First-principles data

Within r²SCAN0, gurimite (barium orthovanadate) is found to have a computed direct band gap of 6.80 eV. When Ba3V2O8 (R-3m) is measured, the optical gap is 4.0 eV (rhombohedral, fundamental absorption boundary, optical absorption).
Within G0W0 from PBE, KBiSe2 (R-3m) (on the r2SCAN+rVV10 structure) is found to have a computed direct band gap of 2.18 eV. When KBiSe2 (alloy, Fm-3m) is measured, the band gap is 0.84 eV (diffuse reflectance).
Within DFT-HSE06, rock-salt KBr (Fm-3m) is found to have a computed direct band gap of 5.52 eV. As measured, it has a band gap of 7.4 eV.
jeppeite (potassium hexatitanate) was studied in PBE0, where its computed direct band gap equals 5.38 eV. In the lab, it shows a band gap of 3.5 eV (powder).
Within B3LYP, thio-LISICON Li4GeS4 (on the r2SCAN structure) is found to have a computed direct band gap of 4.06 eV. As measured, it has a band gap of 4.13 eV (orthorhombic).
Within DFT-PBEsol, Cu2CdSiS4 (#31) is found to have a computed direct band gap of 1.07 eV. Experimentally, it has a band gap of 2.45 eV (orthorhombic).
Within B3LYP, germanium (on the r2SCAN structure) is found to have a computed direct band gap of 0.77 eV.
Within evGW0, ilmenite sodium bismuthate (#148) (on the r2SCAN structure) is found to have a computed direct band gap of 3.41 eV.
Bi2MnTe4 (R-3m) was studied in r²SCAN0, where its computed direct band gap equals 2.12 eV. Experimentally, it has a band gap of 0.17 eV (single crystal, 30 K, infrared interband onset).
indium(III) telluride (#44) was studied in SCAN, where its computed direct band gap equals 0.49 eV. Measurements on In2Te3 (F-43m) find a smallest direct gap of 1.14 eV (298 K).
Within G0W0 from r²SCAN, olivine magnesium orthosilicate (on the r2SCAN structure) is found to have a computed direct band gap of 8.39 eV. As measured, it has a band gap of 7.8 eV (forsterite).
Within r²SCAN+D3, sulvanite (Cu3VS4) is found to have a computed direct band gap of 1.56 eV.
Tl4CdI6 (#128) (on the r2SCAN+rVV10 structure) was studied in HISS, where its computed direct band gap equals 2.77 eV. As measured, Tl4CdI6 (P4/mnc) has a band gap of 2.8 eV.
Y3Ga5O12 garnet (on the r2SCAN structure) was studied in LC-ωPBE, where its computed direct band gap equals 10.82 eV. Experiment gives it an optical gap of 5.93 eV (8 K, host exciton peak).
Within DFT-PBE, benitoite (BaTiSi3O9) is found to have a computed direct band gap of 3.18 eV.
zircon-type yttrium phosphate was studied in r²SCAN0, where its computed direct band gap equals 9.29 eV. When it is measured, the optical gap is 8.55 eV (powder, 7 K, exciton peak in VUV luminescence excitation spectrum).